hexagonal DyH3O3: calculated and measured properties

### Lattice constant a
| source | value | notes |
|---|---|---|
| PBE | 6.385 Å | calculated |
| measured | 6.27 Å | hexagonal |
| measured | 6.28 Å | - |
| measured | 6.26 Å | hexagonal |

### Net moment
| source | value | notes |
|---|---|---|
| r2SCAN | 0.714 μB/atom | calculated |
| PBE | 0.714 μB/atom | calculated |
| measured | 1.37 μB/atom | along c, by magnetisation measurements, on a single crystal |

### Volume
| source | value | notes |
|---|---|---|
| PBE | 8.965 Å³/atom | calculated |
| PET-OMat-S (machine-learned potential) | 8.78 Å³/atom | calculated |
| r2SCAN | 8.53 Å³/atom | calculated |
| r²SCAN+rVV10 | 8.42 Å³/atom | calculated |
| r²SCANh | 8.5 Å³/atom | calculated |
| MACE-MPA-0 (machine-learned potential) | 8.839 Å³/atom | calculated |
| measured | 8.74 Å³/atom | diffraction |